DFT results

AlAg2Y (space group Fm-3m, No. 225)
functional: r²SCAN
ħω_p (intraband, unscreened): 4.92 eV
lowest plasmon energy ħω_pl: 12.54 eV
fraction of incident sunlight absorbed by an opaque specimen: 44 %
daylight transmittance of a 10 nm film: 23 %
average interband ε₂ between 800 and 2500 nm: 21

AcMnRbBr6 (space group P-31c, No. 163)
functional: r²SCAN+U+rVV10
formation energy: -1.8 eV/atom

Co2TlCs3F8 (space group P-3m1, No. 164)
functional: r²SCAN+U
atomic volume: 22 A^3/atom

FeNiPt2 (space group P4/mmm)
functional: r²SCAN
interband part of Im ε(ω) at a photon energy of 0.5 eV: 16
interband part of Im ε(ω) at a photon energy of 0.75 eV: 29
interband part of Im ε(ω) at a photon energy of 1 eV: 27
interband part of Im ε(ω) at a photon energy of 1.25 eV: 38
interband part of Im ε(ω) at a photon energy of 1.5 eV: 37
interband part of Im ε(ω) at a photon energy of 2 eV: 32

Sc3Mn3S8 (space group C2/m, No. 12)
functional: r²SCAN
bulk modulus B: 75 GPa

Ru2Ag2O7 (space group Fd-3m, No. 227)
functional: r²SCAN
formation energy: -0.7 eV/atom

Tm2HoCs3Se6 (space group C2/m, No. 12)
functional: r²SCAN+rVV10
formation energy: -2.0 eV/atom

FrSrAt3 (space group Cmcm)
functional: r²SCAN+rVV10
formation energy: -1.6 eV/atom

Ga6IrRhBa2 (space group C2/m, No. 12)
functional: r²SCAN
DOS at EF with SOC: 0.27 per eV per atom

C10H4F2O2S (space group Pnma, No. 62)
functional: r²SCAN+rVV10
formation energy: -0.3 eV/atom

Cu(NH3)5F2·NH3 (space group P21, No. 4)
functional: r²SCAN+rVV10
nearest-neighbour N–H distance: 1.02 Å
nearest-neighbour H–F distance: 1.79 Å
nearest-neighbour Cu–N distance: 2.01 Å

Ga4Zn2Sc3 (space group C2/m, No. 12)
functional: r²SCAN
interband part of Im ε(ω) at a photon energy of 3 eV: 16
interband part of Im ε(ω) at a photon energy of 5 eV: 12

Cu2SiTe3 (space group Fdd2, No. 43)
functional: r²SCAN + spin-orbit coupling
valence-band spin-splitting energy: 0.00 meV
linear-in-k valence-band spin-splitting parameter: 0.32 eV Å
energy separation of the spin-split conduction bands: 39 meV
spin-splitting strength α in the conduction band: 0.76 eV Å

copper germanide (space group I4/mmm, No. 139)
functional: r²SCAN
reflectance at 450 nm: 59 %
reflectance at 550 nm: 63 %
reflectance at 633 nm: 76 %
reflectance at 650 nm: 77 %

ZrHf3Ge2 (space group Fmm2, No. 42)
functional: r²SCAN
avg. Bader vol. (Hf): 18.8 Å^3
avg. Bader vol. (Zr): 17.0 Å^3
avg. Bader vol. (Ge): 21.5 Å^3

GaIr5Zr2 (space group Pbam, No. 55)
functional: r²SCAN
electric field gradient Vzz at Zr: -1.81 ×10²¹ V/m²
EFG asymmetry (Zr): 0.68
magnitude of CQ(Zr): 7.71 MHz
highest pure quadrupole resonance frequency of zirconium: 2.15 MHz
electric field gradient Vzz at Ga: -4.24 ×10²¹ V/m²
EFG asymmetry (Ga): 0.47

Ir2La4Ge (space group I-42d, No. 122)
functional: r²SCAN
bare plasma frequency ωpl: 1.47 eV
rms electron group velocity at EF: 1.71 ×10⁵ m/s
product of resistivity and mean free path: 42.2 ×10⁻¹⁶ Ω m²
lowest Drude plasma frequency: 1.28 eV
maximum plasma energy ħω_p: 1.55 eV
ρλ along the most favorable axis: 37.7 ×10⁻¹⁶ Ω m²

FeCoSb4O12 (space group Cmmm, No. 65)
functional: r²SCAN+U
DOS effective mass md* of the conduction band: 0.28 m0
electron effective density of states (Nc) at 300 K: 3.8e+18 cm^-3
E(next same-spin CB) − E(lowest CB): 2.07 eV
density-of-states mass md* for holes: 22 m0
valence band effective density of states Nv at 300 K: 2.5e+21 cm^-3
valence-band separation Ev1 − Ev2 within the VBM spin channel: 0.86 eV

AlCoBi2O6 (space group R3, No. 146)
functional: r²SCAN+U
electric field gradient Vzz at Al: 0.40 ×10²¹ V/m²
EFG asymmetry (Al): 0.00
magnitude of CQ(Al): 1.43 MHz
highest pure quadrupole resonance frequency of aluminum: 0.430 MHz
electric field gradient Vzz at Co: -0.23 ×10²¹ V/m²
EFG asymmetry (Co): 0.00

SnLa4PTe2 (space group P2/m, No. 10)
functional: r²SCAN+rVV10
calculated electronic band gap: 0.0 eV

alpha-zirconium nitride bromide
functional: r²SCAN+rVV10
atomic volume: 21 A^3/atom
measured: volume 21.37 Å³/atom (diffraction)

LaPt2B2C (space group I4/mmm)
functional: r²SCAN
remark: metallic, and in good metals electrons carry most of the heat
electronic thermal conductivity from the Wiedemann–Franz law at 300 K: 23 W/m·K
ratio of bulk to shear moduli (K/G): 2.51
P-wave velocity VP: 5.17 km/s
transverse sound velocity: 2.64 km/s
average sound speed v_avg: 2.95 km/s
Debye temperature (ΘD): 369 K
amorphous limit of the lattice thermal conductivity: 1.0 W/m·K

Cs2FeTe3 (space group Cmcm)
functional: r²SCAN+rVV10
DOS at EF with SOC: 0.16 per eV per atom

AlNi4Zr5 (space group P4/m, No. 83)
functional: r²SCAN
Bader partial charge averaged over Zr sites: 1.30 e
Bader partial charge averaged over Ni sites: -1.57 e
Bader partial charge averaged over Al sites: -0.20 e

Ir3Rh3Fe2 (space group Pmmm, No. 47)
functional: r²SCAN
Bader partial charge averaged over Fe sites: 0.86 e
Bader partial charge averaged over Rh sites: -0.16 e
Bader partial charge averaged over Ir sites: -0.41 e

Rh2Nb (space group Cmmm, No. 65)
functional: r²SCAN
reflectance at 450 nm: 62 %
reflectance at 550 nm: 62 %
reflectance at 633 nm: 65 %
reflectance at 650 nm: 65 %

Nb12Li11O36 (space group P1, No. 1)
functional: HSE06
calculated minimum direct energy gap: 2.54 eV

C10H10Cu3N4O12 (space group P21/c)
functional: r²SCAN+rVV10 shifted to the HSE06 gap
n∞: 1.79
ε_inf: 3.22
n(589 nm): 1.84
birefringence Δn at long wavelengths: 0.387
birefringence at a wavelength of 589 nm: 0.428
Vd: 25

MgY (space group Cmmm, No. 65)
functional: r²SCAN
avg. Bader vol. (Y): 26.4 Å^3
avg. Bader vol. (Mg): 28.2 Å^3

Ti3WC4 (space group I4/mmm)
functional: r²SCAN
average interband ε₂ between 800 and 2500 nm: 22

Y5NiCu4 (space group P4/mmm)
functional: r²SCAN
avg. Bader vol. (Y): 16.5 Å^3
avg. Bader vol. (Ni): 23.8 Å^3
avg. Bader vol. (Cu): 24.5 Å^3

ZnPtHfSc (space group F-43m, No. 216)
functional: r²SCAN
real part of the relative permittivity at 633 nm: -2.6
imaginary part of the relative permittivity at 633 nm: 9.0